Mg4HgPbSe4Te2 in Cm by rSCAN => me* 0.25 m0
MoSe2 in P-6m2, under an applied pressure of 1.5 GPa by DFT-PBEsol => me* 0.59 m0; vs measured: MoSe2 (1H monolayer, P63/mmc): electron mass = 0.8 m_e (monolayer, temperature dependence of Shubnikov-de Haas oscillation amplitude)
SiGeC2 in P3m1, at 2 GPa by GFN1-xTB (tight binding) => me* 0.78 m0
MgCu2In2S5 in P1, ordered P1 structure by DFT-r2SCAN => me* 0.13 m0
SeOCl2 in Pca2_1 by r2SCAN+D3(BJ) => me* 1.52 m0
Mg2ZnO3 in I4/mmm, -0.5% biaxial strain in the (100) plane by DFT-PBEsol => me* 0.29 m0
YScInN3 in Imm2 by MS2 => me* 0.41 m0
Sr2AuO2I in R-3m by LAK => me* 0.61 m0
CsVN2 in Fd-3m by DFT-PBEsol => me* 0.21 m0
Sr2Ca2Sb2Se in I4/mmm, on the lattice of Sr2Ca2Sb2S by rSCAN => me* 0.27 m0
ordered Sc0.25Ga0.5Al0.25N in Pm, under an applied pressure of 6 GPa by DFT-PBEsol => me* 0.29 m0
Cs2CdGeO4 in I-4 by DFT-PBEsol => me* 0.36 m0
ZnAl2Se4 in R-3m, (0001) in-plane biaxial strain of +3%, no out-of-plane cell relaxation by HSE06+D3 => me* 0.18 m0
C2H10BN in P2_1/c by rVV10 => me* 1.57 m0
Pb3O4 in Pbam, +0.5% biaxial strain in the (001) plane by DFT-PBEsol => me* 0.56 m0
Hf4ZrS6Se4 in P3m1, at 1 GPa by r2SCAN+D3(BJ) (remark: doubtful: the result may have an error that comes from the set-up or the analysis) => me* 0.64 m0